Simulation summary

formula & space group & system & lab value & theory & remark & result \\
\hline
(11-20) Pb3CdS4 surface & R-3m & 4.1 Å thick & - & PBEsol & - & ⟨d_NN⟩ 2.626 Å; vertical distance between the film's topmost and bottommost nuclei 2.173 Å; minimum distance between any two atoms 2.563 Å \\
Mg5ZnO6 & P2/m & - & - & RPBE & - & computed max. energy gap near E_F 3.531 eV; computed E_gap (HOMO-LUMO) 3.531 eV \\
Ge3Si3N8 & P-6 & neutral N vacancy (next to 2 Ge and 1 Si), 28-atom cell, from the pure elements & - & PBEsol & doubtful & formation enthalpy 3.54 eV \\
MoNiSi & - & (110)-oriented slab, roughly 10 angstroms thick, using the ordered phase's crystallographic axes & - & PBE & - & lattice parameter along the a axis 3.963 Å; lattice constant b 5.604 Å; ⟨d_NN⟩ 2.378 Å; thickness between the outermost atoms 7.972 Å \\
(100) GeC3 surface & Imm2 & 7.1 Å thick & - & PBE & - & N(E) within ~0.2 eV of E_F 0.129 states/eV per atom \\
(010) GaAlN2 surface & Pmc21 & 11.0 Å thick & - & HSE06@PBE & - & ionization potential (IP) 6.62 eV \\
tetragonal BaTiO3 & P4mm & neutral Ti-on-Ba antisite, 40-atom cell & undoped BaTiO3 (P4mm): band gap = 3.1 eV (powder, diffuse reflectance) & r²SCANh & doubtful: the moment doesn't fit the electron count, so bands are partly filled on this k-mesh & computed max. energy gap near E_F 1.900 eV; computed E_gap (HOMO-LUMO) 0.000 eV; total magnetization of the cell 1.5 μ_B; maximum spin magnetic moment on a single atom 0.607 μ_B \\
In5GaSe6 & - & neutral In-site vacancy (site 4 of 5) in a sheet, supercell of 36 atoms & - & HSE06 & - & ionization potential (IP) 6.05 eV \\
HfSnTe4 & - & two-dimensional (2D) nanosheet & - & r²SCAN & - & N(E) within ~0.4 eV of E_F 0.304 states/eV per atom \\
rutile SnO2 & P42/mnm & (100) surface, 4.8 Å film & SnO2 (P42/mnm): electron affinity = 4.8 eV & HSEsol & - & electron affinity χ 6.03 eV \\
(11-20) vanadium mononitride surface & P63mc & 8.9 Å thick & - & PBEsol & - & N(E) within ~0.2 eV of E_F 0.801 states/eV per atom \\
(001) palladium diantimonide surface & C2/c & 6.0 Å thick & - & LDA & doubtful: it includes the strain energy of another functional's geometry & surface formation energy 0.96 J/m^2 \\
Al2PAs & P3m1 & (11-20) surface, 6.0 Å film & - & HSE06@PBE & - & computed direct band gap 2.147 eV \\
(10-11) CaZn2As2 surface & P-3m1 & 9.7 Å thick & - & PW91 & - & electron affinity χ 3.74 eV \\
TiGeSi & F222 & - & - & PET-MAD-S 1.6 (machine-learned potential) & - & atomic volume 14.8 Å3/atom \\
(010) orthorhombic barium fluoride surface & Pnma & 6.2 Å thick & BaF2 (Fm-3m): surface energy = 0.28 J/m² (single crystal, solid-vapour) & PBEsol & doubtful: it includes the strain energy of another functional's geometry & surface formation energy 0.62 J/m^2 \\